crystal; space group; case; method; remark; valence band maximum below the vacuum level [eV]; measured
Ge2CO2; I-4m2; sheet, 1 layer; PBEsol+D3(BJ); -; 7.48; -
PbCl2-type calcium fluoride(001) slab; -; slab thickness = 13.9 Å; PBE0@PBE; -; 9.85; CaF2 (Fm-3m): ionisation energy 11.96 eV (printed as work function, Fermi energy plus half the gap)
BiInSe3; -; Ga substituting for In in a sheet, under -0.8% of biaxial strain in its plane, 1 in 7; DFT (r2SCAN); doubtful; 6.27; -
Na3As-type sodium antimonide(0001) slab; -; slab thickness = 9.5 Å; PBE+D3; -; 2.39; Na3Sb (P63/mmc): ionisation energy 3.1 eV (film, photoelectric threshold energy, photoemission threshold)
KO4I; I41/a; (001) surface, 13.0 Å film; DFT-PBE; -; 7.83; -
trigonal HgZnSSe(11-20) slab; P3m1; slab thickness = 6.0 Å; DFT-PBE; -; 5.74; -
hexagonal gallium(II) selenide; P-6m2; isolated sheet, number of layers: 3; r2SCAN+D3(BJ); -; 5.57; GaSe (P-6m2): ionisation energy 5.4 eV (ultraviolet photoemission in ultrahigh vacuum)
tetragonal KMgSb(100) slab; P4/nmm; slab thickness = 4.8 Å; vdW-DF-cx; -; 2.80; -
diamond-cubic germanium(111) slab; -; slab thickness 9.9 Å, H-passivated; DFT-PBE; -; 4.01; -
MgSnCTe; -; (11-20) film, about 8 Å thick (on the ordered crystal's own axes), with S for the outermost Te; DFT-PBE; -; 4.45; -
orthorhombic SnSiO4(110) slab; C222_1; slab thickness = 5.3 Å; DFT-PBE; -; 8.23; -
rhombohedral Al2PAs(11-20) slab; R3m; slab thickness = 17.7 Å; PW91; -; 5.51; -
PbCaO2; Pmma; (100) surface, 4.9 Å film; RPBE+D3; -; 3.52; -
trigonal magnesium silicon nitride(11-20) slab; P3m1; slab thickness = 9.3 Å; DFT (r2SCAN); -; 4.85; -
trigonal Ge5Si(11-20) slab; P3m1; slab thickness 4.0 Å, H-passivated; hybrid DFT (HSE06); -; 5.43; -
trigonal BaSr2O3(10-10) slab; P-3m1; slab thickness = 9.6 Å; HSE06@PBE; -; 3.79; -
trigonal InAl2Sb3(11-20) slab; P3m1; slab thickness = 4.5 Å; AM05; -; 4.88; -
tetragonal SrCaTi2O6(100) slab; I-42m; slab thickness = 8.1 Å; DFT-PBEsol; -; 6.21; -
Bi2Sb2SeTe5; C2/m; sheet, 3 layers; PBEsol+D3; -; 4.97; -
α-quartz silicon dioxide(0001) slab; -; slab thickness = 9.2 Å; DFT-PBE; -; 8.36; SiO2 (amorphous): ionisation energy 9.4 eV
monoclinic In2Ga2S3Te; Cm; isolated sheet, number of layers: 2; DFT (LDA); doubtful; 5.56; -
rhombohedral Cu2InAlO4(11-20) slab; R-3m; slab thickness = 7.7 Å; DFT (r2SCAN); -; 4.48; -
monoclinic InGaSSe; Cm; isolated sheet, 1 ML; PBE0@PBE; doubtful; 6.81; -
monoclinic In2Al2BAs5(010) slab; Cm; slab thickness = 7.9 Å; HSE06@PBE; -; 5.50; -
orthorhombic zirconium oxide(100) slab; Pca2_1; slab thickness = 7.9 Å; vdW-DF-cx; -; 7.13; -
trigonal platinum(IV) sulfide; P-3m1; isolated sheet, number of layers: 2; LDA+SOC; -; 5.70; -
rhombohedral GeSi3(11-20) slab; R3m; slab thickness 3.9 Å, H-passivated; DFT-PBEsol; -; 5.02; -
SnPtSe3S; -; sheet; WC; doubtful; 5.52; -
monoclinic Ge2SSe; P2_1/m; isolated sheet, number of layers: 2; rev-vdW-DF2; -; 4.89; Ge2SSe (alloy, Pnma): ionisation energy 5.6 eV (XPS)
bismuth(III) telluride; -; isolated sheet; DFT-PBEsol; -; 5.45; -
Al4Ga2Te3Se3; -; Pb_Ga defect (next to 1 Al and 3 Se) in a sheet, x_Pb = 25%; DFT-PBE; doubtful; 3.98; -
Pt6TeSe10S; -; isolated sheet; hybrid DFT (HSE06); doubtful; 5.97; -